Computed values

Formula  Space group  Case  Method  Remark  Result  observed
BeHgZn2S4  R3m  uniaxial strain ∥ [1-100]: +0.75%  HSE06  -  calculated electronic band gap 2.02 eV  -
Ba2PdAuP2  P-6m2  -  GGA-PBEsol  -  Hill-averaged shear modulus GH 34.91 GPa; polycrystalline Young's modulus (Hill) 90.15 GPa; C11 136.9 GPa; C12 68.11 GPa; C13 37.32 GPa; C33 103.9 GPa  -
mercuric fluoride (HgF2)  Pnma  uniaxial strain ∥ [100]: +3%  HSE06  without LO-TO splitting  maximum zone-center phonon frequency (no LO-TO splitting) 375 cm⁻¹  -
BaZn2Sb  P4mm  -  HISS  -  electronic density of states near the Fermi level (within about 0.2 eV) 0.449 states/eV per atom; Fermi velocity averaged over the Fermi surface 4.648 10⁵ m/s  -
dhcp Pd  P63/mmc  +1.6% uniaxial strain along [11-20], other dimensions held  r²SCAN  without LO-TO splitting  maximum zone-center phonon frequency (no LO-TO splitting) 213 cm⁻¹  -
Pb2ZnSn3Se6  C2/m  -  rSCAN  doubtful: it includes the strain energy of another functional's geometry  enthalpy of formation -0.51 eV/atom  -
ScTiAg2  Pmma  -  HSE06  doubtful  enthalpy of formation -0.09 eV/atom  -
ZrRh2Pd  P4/mmm  on the lattice of TiRh2Pd  GGA-PBEsol  -  electron-phonon resistivity at 300 K 9.1 μΩ cm  -
Ti3Mn  Immm  -  MACE-MPA-0 (machine-learned potential)  -  lowest ω_opt(Γ) (< 0 if imaginary) 120.9 cm⁻¹  -
cinnabar cadmium telluride  -  ε_biax = +1.2% in the (10-10) plane  HSE06  -  calculated electronic band gap 0.95 eV  unstrained CdTe (phase not stated): band gap = 1.5 eV (rounded value)
half-Heusler LiCdP  F-43m  -  LDA  -  enthalpy of formation -0.50 eV/atom  -
LiAlH2  Cmcm  -  GGA-PBEsol  -  volume 12.7 Å3/atom  -
LaCu2Ga3  P6/mmm  -  PET-OMat-S (machine-learned potential)  -  Hill-averaged shear modulus GH 49.48 GPa; polycrystalline Young's modulus (Hill) 123.7 GPa; C11 134.0 GPa; C12 45.84 GPa; C13 54.62 GPa; C33 170.3 GPa  -
rubidium hydride (RbH)  P63/mmc  -  r²SCAN  -  volume 26.6 Å3/atom  RbH (Fm-3m): volume = 27.35 Å³/atom (298 K, diffraction)
CuIn5  P4/mmm  keeping the AuIn5 lattice  GGA-PBEsol  -  mean nearest-neighbour distance 3.049 Å; ⟨d⟩ from the Cu site to its 12 NNs 2.980 Å  -
Sr2CN2F2  P-3m1  -0.5% uniaxial strain along [1-100]  GGA-PBEsol  -  E_strained − E_unstrained 0.090 meV per atom; uniaxial tensile stress (negative in compression) -0.351 GPa  -
Heusler TiCo2Al  Fm-3m  ε_biax = +2.4% in the (001) plane  r²SCAN  -  volume 12.5 Å3/atom  -
Zn3Al  Pm-3m  -  vdW-DF3-opt2  -  electronic density of states near the Fermi level (within about 0.4 eV) 0.311 states/eV per atom  -
2H-silicon carbide  P63mc  ε_biax = +1.6% in the (11-20) plane  GGA-PBEsol  -  static dielectric constant 10.8  unstrained SiC (phase not stated): static permittivity = 9.72 (single crystal, infrared Lorentz oscillator parameter)
MgSn4Se5  R-3m  ε_biax = -0.5% in the (0001) plane  r²SCAN  -  volume 26.0 Å3/atom  -
ZrMoSe3Te  P3m1  +1% (0001) biaxial strain, out-of-plane dimension fixed  HSE03  -  electronic density of states near the Fermi level (within about 0.2 eV) 0.242 states/eV per atom  -
Sc2PS  P4/mmm  -  PET-OMAD-S (machine-learned potential)  -  Hill-averaged shear modulus GH 64.08 GPa; polycrystalline Young's modulus (Hill) 159.6 GPa; highest Γ-point phonon frequency of the simulation cell 352.8 cm⁻¹; ΔH_mix relative to ScS (Fm-3m) and ScP (Fm-3m) -55.05 meV per atom; ν (Hill average) 0.245; longitudinal wave velocity of the polycrystalline aggregate 7.247 km/s  -
MoGe  P213  -  r²SCAN  doubtful  total EPC strength λ 1.198; 300 K electron mean free path 1.271 nm  -
WMoSi3C5  R3m  -  GGA-PBEsol  -  volume 11.3 Å3/atom  -
ordered In0.5Al2.5P2Bi  P3m1  -  GGA-PBEsol  -  enthalpy of formation -0.20 eV/atom  -
As3PS6  P21  -  r2SCAN+D3(BJ)  -  highest Γ-point phonon frequency of the simulation cell 473.4 cm⁻¹; ΔH_mix relative to As2S3 (P21/c) and P2S3 (P21/c) -1.107 meV per atom  -
K2Tl3InCl6  C2  -  GGA-PBEsol  -  volume 31.2 Å3/atom  -
CrTiHfN3  Imm2  -  BEEF-vdW  -  net magnetic moment μ 0.35 μB/atom  -
Mg2YN  R-3m  -  HSE12+SOC  -  volume 19.3 Å3/atom  -
β-tungsten(VI) oxide  Pbcn  -  HSE06  doubtful: two programs disagree under PBEsol  calculated electronic band gap 2.74 eV  WO3 (phase not stated): band gap = 2.8 eV (orthorhombic)
CdSb2  P43212  -  r²SCAN  doubtful: the k-mesh, or the interpolation on it, may be too coarse  average high-frequency dielectric constant 12.24  -
LiAlO2  R-3m  on the lattice of LiRhO2  GGA-PBEsol  -  calculated electronic band gap 4.10 eV  -